Simulation summary

| Crystal | Symmetry | Case | lab value | Method | Remark | Calculated band gap [eV] |
|---|---|---|---|---|---|---|
| InFe<sub>6</sub>Ge | P4/mmm, tetragonal | [110], [001] shear strain component = +1.5% | - | HSE | doubtful: it relaxed to a cell whose proportions differ from the given one's by over 8% | 0.0 |
| Al<sub>2</sub>Mn<sub>3</sub>PdZr<sub>2</sub> | P3m1, trigonal | -1.6% biaxial strain parallel to (10-10) | - | GGA-PBEsol | - | 0.0 |
| AuLuBaS<sub>2</sub>Te | Cmcm, orthorhombic | - | - | HSE | doubtful: differences from other cells or methods may come from unequal k-meshes, smearings or other settings | 1.4 |
| TiHfS<sub>4</sub> | I-4, tetragonal | - | - | LDA+SOC | - | 1.5 |
| Al<sub>4</sub>In<sub>2</sub>As<sub>3</sub>P<sub>3</sub> | P3m1, trigonal | - | - | HSE | - | 1.5 |
| AlGaInScAs<sub>4</sub> | Pm, monoclinic | - | - | PBE0 | - | 2.0 |
| PdPt3Ge8 | Pm-3m | on the lattice of PdPt3Sn8 | - | r²SCAN | - | 0.0 |
| double perovskite MoMgBa<sub>2</sub>O<sub>6</sub> | - | - | band gap 2.7 eV (powder, diffuse reflectance) | HSE | - | 3.6 |